Simulation summary

We ran PBE on TiSiC2 (P3m1) (-1.6% uniaxial strain along [1-100]) and found that its E(ε) − E(0) is 2.682 meV per atom and its tension-positive uniaxial stress is -4.466 GPa.
We ran LDA on Na2MnGeS4 (I-42m, #121) and found that its calculated band-gap energy is 1.25 eV.
We ran PBE on a two-dimensional crystal of WReO6 (remark: doubtful) and found that its average DOS within approximately ±0.2 eV of the Fermi level is 0.285 states/eV per atom.
We ran MACE-MPA-0 (machine-learned potential) on cubic SnHfO3 and found that its G_VRH is 71.31 GPa, its Hill-averaged Young's modulus is 187.0 GPa, its elastic stiffness coefficient c11 is 312.6 GPa, its elastic stiffness coefficient c12 is 91.57 GPa, its elastic stiffness coefficient c44 is 52.79 GPa and its Poisson's ratio (Hill) is 0.311.
When Mn2ZnGe2O7 (P-421m) is calculated with r²SCAN, the largest local magnetic moment (spin contribution) is 4.590 μ_B.
We ran HSE06 on Mg2ZrGeO6 (R3, #146) and found that its calculated minimum direct band gap is 5.578 eV.
We ran PBE0 on Ce2SnSiO8 (I-4m2, #119) (+2% (110) biaxial strain) and found that its calculated minimum direct band gap is 3.605 eV.
We ran PBE on ZrWN2 (P-6, #174) (-1% (0001) biaxial strain) and found that its mean atomic volume is 11.7 Å³/atom.
We ran PBE on InGaAlP3 (Imm2, #44) and found that its longitudinal acoustic velocity (polycrystalline average) is 5.862 km s⁻¹, its isotropic aggregate V_S is 3.364 km s⁻¹ and its Debye temperature derived from elastic moduli is 392.8 K.
We ran SevenNet-l3i5 (machine-learned potential) on HfZrNb2O8 (C222, #21) (remark: without LO-TO splitting) and found that its highest-frequency Γ mode without LO–TO splitting is 732 cm-1.
We ran optB88-vdW on NaFeSn2O6 (C2/c, #15) (+1.6% (001) biaxial strain) (remark: not the ground state) and found that its largest local magnetic moment (spin contribution) is 4.022 μ_B.
When In2GaAs3 (P3m1, #156) is calculated with PET-OMAD-S (machine-learned potential), the G_VRH is 27.45 GPa, the Hill-averaged Young's modulus is 70.67 GPa, the elastic stiffness coefficient c11 is 97.12 GPa, the elastic stiffness coefficient c12 is 36.81 GPa, the elastic stiffness coefficient c13 is 30.63 GPa and the elastic stiffness coefficient c33 is 108.1 GPa.
When lithium indium oxide (I4_1/amd, #141) (at 10 GPa) is calculated with PBEsol, the static relative permittivity is 16.2.
When TlAlP2 (R3m, #160) is calculated with BLYP, the calculated band-gap energy is 0.48 eV.
We ran PBEsol on HfSnO4 (Cmmm, #65) (at 5 GPa) and found that its static relative permittivity is 16.3.
We ran PBEsol on Hf2ZrTiO8 (P-42m, #111) (under uniaxial strain of -3% in the [110] direction, other dimensions fixed) and found that its calculated minimum direct band gap is 3.404 eV.
We ran PBE on MgCu2Se2 (P-4m2) and found that its a-axis length is 4.348 Å, its c lattice constant is 5.357 Å, its ρ is 5.072 g/cc and its mean NN distance is 2.546 Å.
We ran Stillinger-Weber (force field) on CdHgZn2S4 (P3m1, #156) and found that its elastic stiffness coefficient c44 is 27.43 GPa, its Poisson's ratio (Hill) is 0.323, its longitudinal acoustic velocity (polycrystalline average) is 4.879 km s⁻¹, its isotropic aggregate V_S is 2.493 km s⁻¹ and its Debye temperature derived from elastic moduli is 295.6 K.
We ran MEAM (force field) on zinc blende aluminum nitride (uniaxially strained by +1.6% along [111]) and found that its mean atomic volume is 10.5 Å³/atom. In experiments on unstrained AlN (P63mc), the volume is 10.43 Å³/atom (diffraction).
We ran MACE-MPA-0 (machine-learned potential) on PbSrNb2O6 (P4/mmm) and found that its lowest zone-centre optic mode frequency (negative when imaginary) is 24.33 cm-1.
We ran PBE on GaAlNAs (R3m, #160) (keeping the GaAlNP lattice) and found that its average DOS within approximately ±0.2 eV of the Fermi level is 0.201 states/eV per atom.
When berthierite (FeSb2S4) (Pnma) (-1.6% uniaxial strain along [100]) is calculated with PBEsol (remark: doubtful), the E(ε) − E(0) is 1.091 meV per atom and the tension-positive uniaxial stress is -1.178 GPa.
When ScAlO3 (R3) (R3 order with 50% unlike pairs) is calculated with SevenNet-0 (machine-learned potential), the G_VRH is 89.93 GPa, the Hill-averaged Young's modulus is 233.9 GPa, the highest Γ-point phonon frequency of the simulation cell is 732.2 cm-1 and the energy per atom referenced to the R3c atomic arrangement is 27.97 meV per atom. Experimentally, ScAlO3 (perovskite, Pnma) has a shear modulus of 140 GPa (isotropic aggregate value).
When ZrOSe (P4/nmm, #129) is calculated with SevenNet-0 (machine-learned potential), the G_VRH is 51.17 GPa, the Hill-averaged Young's modulus is 137.6 GPa, the elastic stiffness coefficient c11 is 240.3 GPa, the elastic stiffness coefficient c12 is 149.6 GPa, the elastic stiffness coefficient c13 is 117.7 GPa and the elastic stiffness coefficient c33 is 148.2 GPa.
When tetragonal barium titanium oxide (-1% (001) biaxial strain) is calculated with PBEsol, the static relative permittivity is 189.7. In the lab, unstrained BaTiO3 (P4mm) shows a static permittivity of 1200 (298 K).
We ran r²SCAN on hexagonal-diamond Ge (P63/mmc) (+3.6% biaxial strain in the (10-10) plane) (remark: without LO-TO splitting) and found that its highest-frequency Γ mode without LO–TO splitting is 284 cm-1. Experiment gives unstrained Ge (4-layer polytype, P63/mmc) a highest zone-centre phonon of 299 cm⁻¹ (powder, Raman).
We ran PBE on HfTi4C2N3 (Imm2, #44) and found that its formation energy from the elements is -1.43 eV atom⁻¹.
When B3 titanium monocarbide is calculated with SevenNet-0 (machine-learned potential), the G_VRH is 10.39 GPa, the Hill-averaged Young's modulus is 30.52 GPa, the elastic stiffness coefficient c11 is 192.4 GPa, the elastic stiffness coefficient c12 is 150.9 GPa, the elastic stiffness coefficient c44 is 6.27 GPa and the Poisson's ratio (Hill) is 0.469. In the lab, TiC (Fm-3m) shows a shear modulus of 186 GPa (single crystal, 298 K, carbon-deficient, C/Ti 0.91), a Young's modulus of 462 GPa (5% porosity) and a Poisson's ratio of 0.19.
We ran PET-OMAD-S (machine-learned potential) on TaNb5As6 (P-6m2) and found that its lowest zone-centre optic mode frequency (negative when imaginary) is 62.54 cm-1.
When Si2CGe (P-4m2, #115) (-1% (001) biaxial strain) is calculated with WC, the average DOS within approximately ±0.2 eV of the Fermi level is 0.224 states/eV per atom.
When Sc5GaN6 (P-3m1, #164) is calculated with r²SCAN, the mean atomic volume is 11.0 Å³/atom.
When Co3Ag (Pmmm, #47) (biaxially strained by +3% in the (001) plane, cell otherwise fixed) is calculated with PBEsol (remark: doubtful), the E(ε) − E(0) is 26.33 meV per atom.